Calculated properties

At the GGA-PBE level, hafnium tantalum niobium carbide (HfTaNbC3) [P3m1, trigonal] (-3% uniaxial strain along [0001]) shows an a-axis length of 3.231 Å, a unit-cell edge length c of 7.613 Å, a crystal density of 11.78 g/cm³, a mean nearest-neighbour distance of 2.244 Å, a shortest C–X distance (X in the first shell) of 2.221 Å and a distance from C to its farthest first-shell neighbor of 2.296 Å. At the optB88-vdW level, TaSnSe4 [P-3m1] (-1.5% biaxial strain in the (0001) plane) shows a theoretical E_gap of 0.0 eV. At the DFT-LDA level, a 2D form of MnC2N2S2 (on the lattice of CoC2N2S2) shows a work function of 4.8 eV. According to GGA-PBEsol, antiperovskite Ca3SnO has a ΔE_f of -1.7 eV atom⁻¹. According to GGA-PBE, niobium molybdenum nitride (NbMo3N4) [C2/m, monoclinic] (+0.5% biaxial strain in the (010) plane) has an average volume per atom of 10 A^3/atom. According to GGA-PBEsol, β-copper(I) bromide [P63mc, hexagonal] has an average volume per atom of 22 A^3/atom. In the lab, it shows a volume of 23.77 Å³/atom (diffraction). At the GGA-PBE level, Hf2Zr4C3N3 [C2/m, monoclinic] (+1.2% biaxial strain in the (100) plane) shows an a-axis length of 10.32 Å, a unit-cell edge length b of 4.684 Å, a unit-cell edge length c of 6.642 Å, a crystal density of 8.733 g/cm³, a mean nearest-neighbour distance of 2.298 Å and a shortest Zr–X distance (X in the first shell) of 2.303 Å. At the rev-vdW-DF2 level, zinc lead tin oxide (ZnPb2SnO5) [P3m1, trigonal] shows a theoretical E_gap of 0.0 eV. At the PBE+D4 level, indium aluminum gallium antimonide (In3AlGa2Sb6) [P31m, trigonal] shows a ΔE_f of 0.0 eV atom⁻¹. According to MS2, SnGe2O6 [C2, monoclinic] (C2 order with 67% unlike pairs) has a theoretical E_gap of 3.1 eV. According to DFT-LDA, Ge3Si3N8 [C2] (-1.2% uniaxial strain along [001]) has a strain energy per atom of 0.936 meV/atom and a uniaxial tensile stress (negative in compression) of -2.375 GPa. At the PBE+D3 level, Sn4Se5S3 [Cm] (+0.5% uniaxial strain along [100]) (remark: doubtful) shows a directionally averaged hole effective mass (harmonic mean) of 0.736 m_e. According to r2SCAN meta-GGA, SrCeO3 (strontium cerate) [P3m1, trigonal] (-1% biaxial strain in the (0001) plane) has a directionally averaged hole effective mass (harmonic mean) of 3.268 m_e, a strain energy per atom of 2.374 meV/atom and an average of the two in-plane principal stresses (tension taken as positive) of -2.518 GPa. According to PET-OMat-S (machine-learned potential), CoPtPdNi [Pm] (remark: without LO-TO splitting) has a highest optical phonon frequency at Γ of 237 1/cm. At the rVV10 level, ZrS3 (zirconium trisulfide) [P21/m, monoclinic] (-1% biaxial strain in the (001) plane) (remark: without LO-TO splitting) shows a highest optical phonon frequency at Γ of 498 1/cm. In experiments on unstrained ZrS3 (P21/m), the highest zone-centre phonon is 530 cm⁻¹ (298 K, Ag mode, Raman). At the HSE06@PBE level, magnesium zinc oxide (MgZn2O3) [P3m1, trigonal] shows a theoretical E_gap of 3.1 eV. As measured, MgZn2O3 (alloy, P63mc) has a band gap of 3.99 eV (film, optical transmission). At the DFT-LDA level, the Li-Mg compound LiMg [P4/mmm, tetragonal] shows an average volume per atom of 19 A^3/atom. At the DFT-LDA level, sodium silver niobium oxide (NaAgNb2O6) [R3, rhombohedral] shows an average volume per atom of 12 A^3/atom. At the PET-MAD-S 1.6+D3(BJ) (machine-learned potential) level, AlBN2 [P-6m2, hexagonal] (at 4.5 GPa) (remark: without LO-TO splitting) shows a highest optical phonon frequency at Γ of 1275 1/cm. According to PET-MAD-S 1.6 (machine-learned potential), HgSnSeTe [Ima2, orthorhombic] has an average volume per atom of 30 A^3/atom. At the rev-vdW-DF2 level, the Mn-Fe-Sn compound Mn5FeSn2 [Amm2, orthorhombic] (+2.4% biaxial strain in the (010) plane) shows a theoretical E_gap of 0.0 eV. According to optB88-vdW, W2Mo2Se3Te5 [Pm, monoclinic] (-1.5% biaxial strain in the (001) plane) has a density of states N(E) averaged over approximately E_F ± 0.4 eV of 0.288 states/eV per atom. According to MACE-MPA-0+D3(BJ) (machine-learned potential), magnesium zinc oxide (MgZn5O6) [Cm, monoclinic] has an average volume per atom of 12 A^3/atom. At the RPBE level, BaPd2As2 [C2/m] shows an average volume per atom of 23 A^3/atom. According to GGA-PBE, SiC [P3m1] (remark: doubtful: it includes the strain energy of another functional's geometry) has a ΔE_f of 0.5 eV atom⁻¹. Measurements on SiC (cubic, beta, F-43m) find a formation enthalpy of -65.3 kJ/mol (298.15 K). According to GGA-PBEsol, the Au-Cu-In compound AuCu3In4 [P3m1, trigonal] has a density of states N(E) averaged over approximately E_F ± 0.2 eV of 0.357 states/eV per atom. According to GGA-PBEsol, lanthanum zinc indium carbide (La6ZnInC2) [P4/mmm, tetragonal] has a density of states N(E) averaged over approximately E_F ± 0.2 eV of 1.008 states/eV per atom. According to vdW-DF-cx, PbTiO2Se [P4/mmm, tetragonal] has an average volume per atom of 16 A^3/atom. At the SevenNet-0 (machine-learned potential) level, lead hafnium tin oxide (Pb2HfSnO6) [I4mm, tetragonal] shows an average volume per atom of 14 A^3/atom. At the PBEsol+U level, lithium tin molybdenum oxide (Li2SnMoO6) [R-3, rhombohedral] shows a C33 of 210.0 GPa and a C44 of 88.57 GPa. According to r2SCAN meta-GGA, CaAl2Si2 [P-3m1] (+3% biaxial strain in the (0001) plane) has an average volume per atom of 22 A^3/atom. Experimentally, unstrained CaAl2Si2 (P-3m1) has a volume of 21.11 Å³/atom (diffraction). According to GGA-PBE, half-Heusler ZrNiGe has a lowest zone-centre optic mode frequency (negative when imaginary) of 208.7 1/cm.